How well do first-principles methods describe CsH5P2O6 (C2/c)?

Volume. Experiment gives 13.17 Å³/atom (150 K, diffraction). Calculations give 13.38 Å³/atom with DFT-r2SCAN.